DFT results

[AM05] L21 AlFe2Mn: net magnetization = 0.5 μB per atom [measured: saturation moment per atom = 0.3425 μB (2 K, spontaneous magnetization)]
[PET-OMat-S+D3(BJ) (machine-learned potential)] monoclinic ordered Hf0.5Zr0.5Se2 in C2/m, ε_biax = +1% in the (100) plane: min. optical phonon freq. at Γ (imag. as negative) = 61.35 1/cm
[DFT (PBE)] orthorhombic BaZn2 in Imma, ε_biax = -3% in the (001) plane: computed bandgap = 0.0 eV
[SevenNet-l3i5 (machine-learned potential)] tetragonal ordered Sr0.5Ca0.5RuO3 in I-42m: average volume per atom = 12 Å³ per atom
[DFT (PBEsol)] tetragonal Ba2HfO4 in I4/mmm, -3% strain applied along the [001] axis: lattice parameter a = 4.175 Å, lattice parameter c = 13.04 Å, mass per unit volume = 7.558 g cm⁻³, mean nearest-neighbour (NN) spacing = 2.208 Å, shortest O–neighbor distance in the first coordination shell = 2.060 Å, maximum first-shell bond length around oxygen = 2.087 Å
[DFT (PBE)] MgZn5O6 in P-4m2, +0.75% uniaxial strain along [100]: lattice parameter c = 13.72 Å, mass per unit volume = 5.009 g cm⁻³, mean nearest-neighbour (NN) spacing = 2.000 Å, shortest Zn–neighbor distance in the first coordination shell = 2.003 Å, maximum first-shell bond length around zinc = 2.008 Å, mean transverse strain ε_trans = -0.259 %
[PET-OMAD-S (machine-learned potential)] trigonal ordered Mg0.5Cd0.5S0.5Se0.5 in P3m1, uniaxial ε_[11-20] = +3.6%, ε⊥ = 0: elastic strain energy = 7.326 meV atom⁻¹, σ (uniaxial, tension positive) = 2.529 GPa
[DFT (PBE)] rhombohedral ordered Cd0.5Zn0.5SnO3 in R3, ε_biax = -0.75% in the (10-10) plane: electron effective mass m* = 0.17 mₑ
[DFT (r2SCAN)] tetragonal MnO6Pb2Zr in P4mm: net magnetization = 0.3 μB per atom
[DFT (r2SCAN)] monoclinic CrPtSe4 in P2/m (remark: doubtful: it includes the strain energy of another functional's geometry): E_form = -0.5 eV atom⁻¹
[DFT (PBEsol)] LaNbO4 in I41/a: electron effective mass m* = 3.23 mₑ
[DFT (r2SCAN)] cubic BiK2O6Ta in Fm-3m: electron effective mass m* = 0.27 mₑ
[GFN1-xTB (tight binding)] WC-type VN in P-6m2, +2% uniaxial strain along [1-100]: elastic strain energy = 3.246 meV atom⁻¹, σ (uniaxial, tension positive) = 5.446 GPa
[PET-OMAD-S+D3(BJ) (machine-learned potential)] orthorhombic AlIn2N3 in Cmc2_1, -1% strain applied along the [010] axis: elastic strain energy = 0.718 meV atom⁻¹, σ (uniaxial, tension positive) = -1.763 GPa
[PET-OMat-S (machine-learned potential)] trigonal N3Nb2Ti in P-3m1: min. optical phonon freq. at Γ (imag. as negative) = 112.7 1/cm
[DFT (PBE)] CuIn2Se3Br in P1, -1% uniaxial strain along [100]: average volume per atom = 29 Å³ per atom